Formula, Space group, Case, Theory, Remark, Calculated E_gap [eV], lab value
CdSiP₂ (cadmium silicon phosphide), I4̄2d, "(110) face, 18.0 Å thin film", r2SCAN, -, 1.35, bulk CdSiP2 (I-42d): band gap = 2.2 eV
Sc₆As₄TeS, C2/m, -, HSE06, -, 0.00, -
La₄Ag₃Sn intermetallic, I4/mmm, "(100) face, 5.4 Å thin film", HSE06, -, 0.00, -
HfRu₂Ge (hafnium ruthenium germanide), Fm3̄m, "(110) face, 8.8 Å thin film", HSE12s, -, 0.00, -
CaTiF₆ (calcium hexafluorotitanate), C2/m, -, HSE06, -, 7.13, -
Pb₂Sn₂SeS₂Te, Amm2, -, HSE06, -, 0.43, -
Fr2NaAgS2, C2/m, -, HSE06, -, 2.44, -
Fe (iron), Fm3̄m, "(111) face, 9.8 Å thin film", r2SCAN, -, 0.00, "bulk Fe (Im-3m): band gap = 0 eV (a metal, no gap)"
BaAgBi intermetallic, P6₃/mmc, "(112̄0) face, 9.8 Å thin film", HSEsol, -, 0.79, -
GaAlNP, P3m1, -, HSE06+D3(BJ), -, 0.00, -
FeCo₂Al₃ intermetallic, P4/mmm, "(110) face, 4.0 Å thin film", PBEsol+DMFT, -, 0.00, -
D023 MgAg3, I4/mmm, "(100) surface, 10.2 Å film", HSE06, -, 0.00, -
Fe₅CoPd₂Pt₂ intermetallic, Pmm2, -, PBEsol, -, 0.00, -
NaBaHgBi intermetallic, F4̄3m, "(110) face, 14.1 Å thin film", HSE06, -, 0.71, -
La₂Pt₆Zn intermetallic, -, "(0001) film, ~12 Å thick, indexed on the ordered crystal's axes", HSE06, -, 0.00, -
Mo₄Rh₅Zn intermetallic, P4/mmm, "(101) face, 5.4 Å thin film", HISS, -, 0.00, -
Cs₂TiF₆ (cesium hexafluorotitanate), Fm3̄m, "(110) face, 9.5 Å thin film", HSE06, -, 7.09, -
FePt₂Au intermetallic, R3̄m, -, HSE06, -, 0.00, -
CrPd₃Au intermetallic, C2/c, "(110) face, 8.6 Å thin film", HSE06, not the ground state, 0.00, -
YPt₄Ge (yttrium platinum germanide), Pmma, "(001) face, 20.5 Å thin film", r2SCAN+SOC, -, 0.00, -
Ga₃BN₄, P4̄3m, -, HSE06, -, 3.91, -
NaRuPb₂O₆ (sodium ruthenium lead oxide), P2₁/c, -, LDA, -, 0.00, -
CaRhSb₂ (calcium rhodium antimonide), P4/nmm, "(101) face, 7.9 Å thin film", r2SCAN+rVV10, -, 0.00, -
ZrS, P4/nmm, "(100) surface, 16.1 Å film", HSE06, -, 0.00, "bulk ZrS (NaCl type, Fm-3m): band gap = 0 eV (a metal, no gap)"
CoNi intermetallic, R3̄m, "(0001) face, 8.0 Å thin film", HSE06, -, 0.00, -
V₈AlGe₂ (vanadium aluminum germanide), C2/m, "(100) face, 10.8 Å thin film", HISS, -, 0.00, -
Mn₄GaC₂As, P6̄m2, -, PBEsol, -, 0.00, -
PdCo3SiGe3, Cm, "(010) surface, 7.1 Å film", HSE06, -, 0.00, -
MgCd₂HgTe₄ (magnesium cadmium mercury telluride), R3m, "(112̄0) face, 6.9 Å thin film", r2SCAN, -, 1.79, -
Ca₂Pd₂Bi intermetallic, P4/mbm, "(100) face, 7.8 Å thin film", HSE06, -, 0.00, -
Ag3MnF7, -, "(010) film, about 11 Å thick (on the ordered crystal's own axes)", HSE06, -, 2.29, -
HfAu₂Zn intermetallic, Fm3̄m, "(110) face, 9.2 Å thin film", HSE06, -, 0.00, -